Simulation summary

According to LDA, trigonal SrCd₂P₂ (space group P3̄m1) has a calculated smallest valence-to-conduction band gap at the same k-point of 0.539 eV. In experiments on it, the band gap is 1.29 eV (a direct gap, at 298 K, by photoluminescence, on a powder). At the HISS level, Cs2Na3LiF6 (space group C2) shows a calculated smallest valence-to-conduction band gap at the same k-point of 9.178 eV. At the HSE06 level, trigonal MgZn₂Se₂Te (space group P3m1) shows a calculated smallest valence-to-conduction band gap at the same k-point of 1.425 eV. At the r2SCAN level, cubic NaLi₃TiS₄ (space group P4̄3m) shows a calculated smallest valence-to-conduction band gap at the same k-point of 3.183 eV. According to HSE06+D3(BJ), trigonal HgO (space group P3₂21) has a calculated smallest valence-to-conduction band gap at the same k-point of 2.856 eV. According to DSH, monoclinic In₂Hf₂O₇ (space group C2/m) has a calculated smallest valence-to-conduction band gap at the same k-point of 5.636 eV. According to r2SCAN, tetragonal RbClF (space group I4/mmm) has a calculated smallest valence-to-conduction band gap at the same k-point of 3.488 eV. According to SCAN0, tetragonal In₂Al₂SbAs₃ (space group P4̄m2) (+1.5% uniaxial strain along [001], other dimensions held) has a calculated smallest valence-to-conduction band gap at the same k-point of 1.765 eV. According to HSE06, Ca4Zn2SbAsBi2 (space group Cm) has a calculated smallest valence-to-conduction band gap at the same k-point of 0.797 eV. According to DSH, tetragonal Mg₂CdZnO₄ (space group P4̄m2) has a calculated smallest valence-to-conduction band gap at the same k-point of 4.305 eV. According to HSE06+D3(BJ), 3R-InSe (at 3 GPa) has a calculated smallest valence-to-conduction band gap at the same k-point of 1.321 eV. Measurements on InSe (rhombohedral, R3m) at ambient pressure find a smallest direct gap of 1.35 eV. According to PBEsol+SOC, NaLiSe (space group P4/nmm) has a calculated smallest valence-to-conduction band gap at the same k-point of 2.226 eV. At the DD-r2SCANH level, BiGaO2S (space group P4mm) shows a calculated smallest valence-to-conduction band gap at the same k-point of 3.914 eV. At the DD-RSH-CAM level, La2O2Se (space group I4/mmm) (+1% biaxial strain in the (001) plane) shows a calculated smallest valence-to-conduction band gap at the same k-point of 3.927 eV. At the HISS level, triclinic AgAuN₄Te₂ (space group P1̄) (+1.5% uniaxial strain along [010]) shows a calculated smallest valence-to-conduction band gap at the same k-point of 1.250 eV. At the mTASK level, monoclinic FrNa₂I₂Br (space group Cm) shows a calculated smallest valence-to-conduction band gap at the same k-point of 6.910 eV.